Simulation summary

TiTa$_{2}$Ge$_{3}$Si$_{3}$ (No. 5)
functional: PET-OMat-S (machine-learned potential)
volume per atom: 15.4 Å^3/atom

La2Sc2BiSb (I4mm)
functional: SevenNet-0 (machine-learned potential)
volume per atom: 29.7 Å^3/atom

KNbO3 (Pm-3m)
functional: PBEsol
volume per atom: 12.6 Å^3/atom
experimental value: KNbO3 (P4mm): volume = 12.98 Å³/atom (diffraction)

Ni$_{3}$PdAu$_{3}$In$_{2}$ (No. 8)
functional: MACE-MPA-0 (machine-learned potential)
volume per atom: 15.8 Å^3/atom

Ba$_{4}$N$_{2}$BrI (No. 12)
functional: PBEsol
remark: doubtful: it relaxed to a cell whose proportions differ from the given one's by over 8%
volume per atom: 29.3 Å^3/atom

RuNi$_{3}$Al$_{4}$ (No. 123)
functional: PET-OMat-S (machine-learned potential)
volume per atom: 12.5 Å^3/atom

BaCaAg$_{2}$Zn$_{2}$ (No. 164)
functional: r2SCAN+SOC
volume per atom: 25.5 Å^3/atom

Ba$_{2}$ScTaO$_{6}$ (No. 123)
functional: SevenNet-l3i5 (machine-learned potential)
volume per atom: 14.5 Å^3/atom